First-principles data

Calculations on Cd1 Mg1 O6 Sn2 in R3, rhombohedral (biaxial ε∥ = +2.4%, (11-20) plane) with PBE yield a calculated VBM–CBM gap of 1.51 eV. Calculations on Ca1 O4 Zn3 in Amm2, orthorhombic with PBE yield a frequency of the lowest Γ-point optical mode (negative values denote imaginary frequencies) of 54.38 1/cm. With HSE06, we obtain for Mn1 S1 in I-4m2, tetragonal (biaxial ε∥ = +1%, (001) plane) a calculated VBM–CBM gap of 3.33 eV. Calculations on Cu6 Ga1 Sn1 in Pmm2, orthorhombic (ε_biax = +1.6% in the (001) plane, all other strains zero) with PBEsol yield an avg. NN distance rNN of 2.588 Å, a distance from tin to the closest atom in its first coordination shell of 2.686 Å and a distance from Sn to its farthest first-shell neighbor of 2.725 Å. Calculations on Al2 In1 N4 Sc1 in R3m, rhombohedral with LDA (VWN) yield a hole effective mass (harmonic mean over directions) of 0.700 m_0. Calculations on Ge4 V1 W1 in Pmc2_1, orthorhombic with LDA yield a N(E) within ~0.4 eV of EF of 0.408 states/eV per atom. With PBE, we obtain for HfMoTi2O8 in Cmm2 a magnetic moment of 0.17 Bohr magnetons per atom. With PBEsol, we obtain for Co3 Ni1 Ti2 in Amm2, orthorhombic a N(E) within ~0.2 eV of EF of 1.141 states/eV per atom. With PBEsol, we obtain for Ge3 Si7 in R3m, rhombohedral (biaxial ε∥ = -1%, (0001) plane) a strain energy of 2.664 meV atom⁻¹ and an average in-plane stress (tensile positive) of -2.084 GPa. Calculations on Nb1 S1 Se1 in R3m, rhombohedral with PBE+D3(BJ) yield a N(E) within ~0.2 eV of EF of 0.887 states/eV per atom and an average vF of 2.314 10⁵ m/s. Calculations on Ag1 Al1 La2 in P4/mmm, tetragonal (under 6 GPa) with PBEsol (remark: doubtful: the average over energy may be far from the value at the Fermi level itself, and can even change the other way) yield a N(E) within ~0.2 eV of EF of 0.843 states/eV per atom. With WC, we obtain for TiSi in Cmmm a N(E) within ~0.2 eV of EF of 0.576 states/eV per atom. Calculations on Mo2 Se3 Te1 in P3m1, trigonal (uniaxial strain ε = +1.5% along [0001]) with PBEsol yield a calculated VBM–CBM gap of 0.61 eV. As measured, Mo2 Se3 Te1 (alloy, P63/mmc) has an optical gap of 1.42 eV (1 layer, photoluminescence peak). With HSE06@PBE, we obtain for Ga3 In1 O6 in R3, rhombohedral a calculated VBM–CBM gap of 3.42 eV. Experiment gives (In0.25Ga0.75)2O3 (alloy) a band gap of 4.55 eV (film). Calculations on a two-dimensional crystal of Bi1 Sb3 Se2 Te4 (uniaxially strained in-plane by +1.6%, normal to a shortest lattice vector) with PBE yield a strain energy of 1.567 meV atom⁻¹ and a uniaxial membrane stress (negative in compression) of 0.979 N/m. Calculations on Mo4GaSe8 in F-43m with HSE03 yield a largest local magnetic moment (spin contribution) of 0.247 μ_B.